Simulation summary

| Compound | Space group | Case | experiment | Functional | Remark | Result |
|---|---|---|---|---|---|---|
| Hf₄InC₂Sb | P6̄m2 | - | - | r²SCAN+rVV10 | doubtful: it includes the strain energy of another functional's geometry | ΔH_f -0.88 eV/atom |
| K₂ZnCoH₆ | P3̄m1 | - | - | GGA-PBEsol | without LO-TO splitting | highest-frequency Γ mode without LO–TO splitting 1564 cm⁻¹ |
| Pb2HgSe2Cl2 | C2/m | on the lattice of Pb2HgS2Cl2 | - | HSE | - | calculated lowest direct band-gap energy E_dir 2.615 eV |
| ordered GaTe₀.₅Se₀.₅ | P3m1 | P3m1-ordered, unlike-pair fraction 0% | GaTe0.5Se0.5 (alloy, monoclinic, C2/m): band gap 1.8 eV (nanostructure, photoluminescence) | GW (G0W0 from r²SCAN) | - | calculated VBM–CBM gap 1.58 eV |
| AuGaO2 | P63/mmc | on the lattice of AgGaO2 | - | MACE-MPA-0 (machine-learned potential) | without LO-TO splitting | highest-frequency Γ mode without LO–TO splitting 586 cm⁻¹ |
| TaSiGe | P3₁12 | [0001] axis strained by -2.4%, remaining dimensions unchanged | unstrained TaSiGe (phase not stated): band gap 0 eV (metallic, no gap) | HSE03 | - | calculated VBM–CBM gap 0.00 eV |
| Mg₃VCo₄ | R3̄m | - | - | SevenNet-0 (machine-learned potential) | - | modulus of rigidity (Hill average) 49.71 GPa; Young's modulus (Voigt–Reuss–Hill average) 133.9 GPa; C11 226.2 GPa; C12 106.3 GPa; C13 103.3 GPa; C33 235.8 GPa |
| Sn₆H₁₆O₄P₂ | P1̄ | - | - | rVV10 | doubtful: it relaxed to a cell whose proportions differ from the given one's by over 8% | conduction-band effective mass 0.52 m_0 |